Computed values

CaZn3Ga (I4mm), on the lattice of SrZn3Ga; HSE; calculated band gap 0.00 eV
MnGaSi (I4/mmm); HISS; calculated band gap 0.00 eV
In5AlAs3Bi3 (P3m1, No. 156), [11-20] axis strained uniaxially by -3%; HSE; calculated band gap 0.00 eV
BaAl2O4 (P6322), +0.75% uniaxial strain along [1-100]; r²SCAN; calculated band gap 4.52 eV; vs observed: BaAl2O4 (P63): optical gap = 6.5 eV (roughly, at 10 K, by ultraviolet excitation spectroscopy, on a powder)
ZrTi3S8 (R-3m, No. 166), at 3 GPa; HISS; calculated band gap 0.58 eV
LiC2N2Br (C2/m); HSE; calculated band gap 6.52 eV
cubic titanium carbide, [110] axis strained uniaxially by +0.5%; PBEsol+DMFT; calculated band gap 0.00 eV
BaAl2Ga2 (I4/mmm, No. 139), with the lattice vectors of BaAl2Sn2; DFT-LDA; calculated band gap 0.00 eV
Li2BaTiO4 (I-42m, No. 121), +1.5% strain along [001], no Poisson relaxation; r²SCAN; calculated band gap 5.03 eV
PbBi2TiO6 (R3, No. 146); MS-PBEl; calculated band gap 2.31 eV
ZnCdS2 (I-42d, No. 122); HSE; calculated band gap 2.62 eV
GeInF5 (C2/c, No. 15), with the lattice vectors of GeBiF5; r²SCAN; calculated band gap 3.58 eV